Task: estimate the WC result for V2NbC2 (C2/c).
Answer: average DOS within approximately ±0.2 eV of the Fermi level 0.560 states/eV per atom

Task: estimate the AM05 result for layered hexagonal MgMoN2 (+1% axial strain in the [0001] direction).
Answer: mean atomic volume 9.6 Å^3/atom
When unstrained MgMoN2 (P63/mmc) is measured, the volume is 9.68 Å³/atom (298 K, diffraction).

Task: estimate the HSEsol+SOC result for TaVNi2Al2 (#115) (remark: doubtful: the gap is so narrow that the bands may be crossed or inverted).
Answer: calculated energy band gap 0.08 eV

Task: estimate the MACE-MPA-0 (machine-learned potential) result for Al4NSb3 (#121) (+4.5% axial strain in the [110] direction).
Answer: softest optical mode frequency at q = 0 (negative if unstable) 65.31 cm-1

Q: What does SevenNet-0 (machine-learned potential) give for KNaZr2O6 (Cm) (remark: doubtful: the cell is unstable against strain in DFT)?
A: The G_Hill is 28.39 GPa, the E_Hill is 75.21 GPa, the Hill-averaged Poisson ratio is 0.324, the longitudinal sound velocity vl (polycrystalline) is 5.311 km s⁻¹, the isotropic aggregate VS is 2.707 km s⁻¹ and the ΘD (elastic) is 369.6 K.

Task: estimate the optB86b-vdW result for Zr4CN (#65) (under biaxial strain of +1% in the (010) plane).
Answer: average DOS within approximately ±0.2 eV of the Fermi level 0.632 states/eV per atom, strain-induced change in total energy 3.369 meV atom⁻¹ and mean in-plane stress (negative in compression) 3.442 GPa

Q: What does PBEsol give for Ga3VO7 (#160) (remark: without LO-TO splitting)?
A: The highest-frequency Γ mode without LO–TO splitting is 995 cm-1.

Task: estimate the HSE06 result for A-type Y2O3 (P-3m1) (+2.25% uniaxial strain along [1-100]).
Answer: calculated minimum direct band gap 5.910 eV
In experiments on unstrained Y2O3 (Ia-3), the band gap is 5.5 eV.